Crystal & Symmetry & Case & Functional & Remark & Result & experiment \\
\hline
TaNbN & P21/m & (010) surface, 9.3 Å film & vdW-DF3-opt1 & - & E_surf 3.04 J/m2 & - \\
Ru₂VZn & P4/mmm, no. 123 & - & LDA & - & formation energy from the elements -0.21 eV/atom & - \\
CaLa₂Zn & Immm, no. 71 & - & N12 & - & density of states within about 0.2 eV of the Fermi energy 1.200 states/eV per atom; mean Fermi speed 2.632 10⁵ m/s & - \\
ZnSnPSb & Cc & - & PBEsol & - & Voigt–Reuss–Hill shear modulus 31.35 GPa; VRH Young's modulus 79.70 GPa; ν_VRH 0.271; speed of sound (longitudinal, polycrystalline) 4.328 km/s; polycrystalline shear wave velocity 2.425 km/s & - \\
Ti4Co5Ag & P4/mmm & - & PBEsol & - & average volume per atom 12.7 Å^3/atom & - \\
PbS₂ & - & (010) thin film, ~10 Å thick & rMS-RPBEl & - & electron affinity (EA) 3.15 eV & - \\
Hf₂S₃Se₃Zr & Cm, no. 8 & - & rev-vdW-DF2 & - & average volume per atom 23.6 Å^3/atom & - \\
MoV₃ & Fm-3m, no. 225 & v_Mo⁰ center, periodic cell with 32 atoms & r2SCAN & - & average nearest-neighbor outward relaxation at the defect site -0.130 Å; largest host-atom relaxation distance 0.130 Å & - \\
C₃Hf₂Zr₂ & P-1, no. 2 & (001) facet, 11.2 Å thick layer & r2SCAN+SOC & - & work function φ 3.11 eV & - \\
AuGa₂IrLa & P4/nmm, no. 129 & (100) facet, 4.3 Å thick layer & r2SCAN & - & E_surf 1.05 J/m2 & - \\
AlGa₂InP₄ & Amm2, no. 38 & P_Ga⁰ center (site 1 of 2), periodic cell with 32 atoms & PBEsol+D3(BJ) & doubtful & net magnetic moment of the simulation cell (spin only) 0.211 μ_B; maximum spin magnetic moment on a single atom 0.034 μ_B & - \\
Sc4Rh3Cu & P4/mmm & - & PBEsol & - & density of states within about 0.2 eV of the Fermi energy 0.418 states/eV per atom; Voigt–Reuss–Hill shear modulus 57.36 GPa; VRH Young's modulus 150.6 GPa; elastic stiffness coefficient c11 221.5 GPa; elastic stiffness coefficient c12 88.14 GPa; elastic stiffness coefficient c13 97.37 GPa & - \\
Mo2ReSe6 & Cm & sheet, 1 layer & r2SCAN+D3(BJ) & - & mean nearest-neighbour distance 2.501 Å; distance between the outermost atomic planes 3.353 Å; lattice parameter along the a axis 3.296 Å; b lattice parameter 17.40 Å & - \\
AlBaO₆Ti₂ & Cm, no. 8 & - & r2SCAN+rVV10 & - & computed largest gap near E_F 2.157 eV; computed energy gap between occupied and unoccupied states 0.273 eV & - \\
4H-CSi & P6₃mc, no. 186 & Re_Si center (site 1 of 2), 1 out of 16 & HSE06 & - & ΔE_sub 5.21 eV & - \\
CaN₄SrTi₂ & P4mm, no. 99 & V_Ti⁰ center (site 1 of 2), vs. pure elements, 32 atoms/cell & HSE06 & doubtful: it includes the strain energy of another functional's geometry & energy of formation 12.19 eV & - \\
C₂SeTeZr₄ & P-6m2, no. 187 & (11-20) facet, 8.7 Å thick layer & r2SCAN & - & density of states within about 0.2 eV of the Fermi energy 0.550 states/eV per atom & - \\
Ba₂SnTe₃ & P-3m1, no. 164 & (11-20) facet, 9.5 Å thick layer & LDA & doubtful: it includes the strain energy of another functional's geometry & E_surf 0.53 J/m2 & - \\
Ba5Bi2O2 & C2/m & Te substituting for Bi, 1 in 8 & r2SCAN & doubtful: the result may have an error that comes from the set-up or the analysis & ⟨d_NN⟩ (dopant site, 8-fold coordination) 3.680 Å & - \\
HfO₄V & P2₁/c, no. 14 & (001) facet, 14.6 Å thick layer & SevenNet-0 (machine-learned potential) & - & E_surf 0.89 J/m2 & - \\
Fe₃Si & P6₃/mmc, no. 194 & (0001) facet, 6.1 Å thick layer & rVV10 & - & work function φ 5.04 eV & - \\
CuZnCr4S8 & F222 & neutral S interstitial, 28-atom cell, from the pure elements & HSE06 & doubtful: it includes the strain energy of another functional's geometry & energy of formation 2.53 eV & - \\
At₄Ta & C2/m, no. 12 & - & HISS & - & computed largest gap near E_F 0.917 eV; computed energy gap between occupied and unoccupied states 0.917 eV & - \\
BeCu₂Se₄Sn & I-4, no. 82 & Pb_Sn center, 1 out of 4 & HSE06 & - & computed energy gap between occupied and unoccupied states 0.579 eV & - \\
IrRh₃ & Pm-3m, no. 221 & (111) facet, 10.9 Å thick layer & r2SCAN+SOC & - & density of states within about 0.2 eV of the Fermi energy 1.392 states/eV per atom & - \\
CaZnTeO5 & C2/c & (010) surface, 9.2 Å film & HISS+SOC & - & computed minimum direct energy gap 4.239 eV & - \\
Nb₂Si₆Ta & C222, no. 21 & - & HSE06 & - & computed band gap 0.00 eV & - \\
Co₃Ru₃Ta₂ & P-4m2, no. 115 & - & PBEsol & - & density of states within about 0.4 eV of the Fermi energy 1.103 states/eV per atom & - \\
InN₄Sc₂Y & Imma, no. 74 & - & SevenNet-l3i5 (machine-learned potential) & - & softest optical mode frequency at q = 0 (negative if unstable) 109.9 cm-1 & - \\
CaPd₆Y & P-6m2, no. 187 & Hᵢ⁰ center, periodic cell with 24 atoms & SOGGA & - & density of states within about 0.4 eV of the Fermi energy 0.731 states/eV per atom & - \\
GePrRu & P4/nmm, no. 129 & - & r2SCAN & - & density of states within about 0.2 eV of the Fermi energy 1.014 states/eV per atom; electron spin polarization in an energy window around E_F 45.86 %; maximum spin magnetic moment on a single atom 2.156 μ_B & ordered moment = 2.39 μB (for Pr, neutron diffraction) \\
As₂Sr₃ & P-3m1, no. 164 & - & PBEsol & - & bulk modulus B_0 36 GPa & - \\